tetragonal lanthanum orthovanadate [No. 88] was studied in DFT-r2SCAN, where its volume equals 13.5 Å^3/atom. In experiments on LaVO4 (P21/c), the volume is 13.91 Å³/atom (diffraction).

monoclinic FeCo6In3 [No. 11] was studied in DFT-r2SCAN, where its volume equals 13.7 Å^3/atom.

Within DFT-r2SCAN, orthorhombic Sc5Ge2Te2 [No. 64] is found to have a volume of 22.0 Å^3/atom.

orthorhombic thallium(I) tetrafluoroborate [No. 62] was studied in r2SCAN+rVV10, where its volume equals 14.7 Å^3/atom. Experiment gives it a volume of 16.96 Å³/atom (diffraction).

Within r2SCAN+rVV10, tetragonal CaPt2Zn2 [No. 139] is found to have a volume of 18.1 Å^3/atom.

1T-HfTe2 [P-3m1] was studied in optB88-vdW, where its volume equals 30.9 Å^3/atom.

Within r2SCAN+rVV10, orthorhombic CuPt(CN)4 [No. 63] is found to have a volume of 16.4 Å^3/atom.

Within DFT-r2SCAN, tetragonal NiCd [No. 123] is found to have a volume of 14.7 Å^3/atom. Experimentally, NiCd (Fd-3m) has a volume of 15.41 Å³/atom (293 K, diffraction).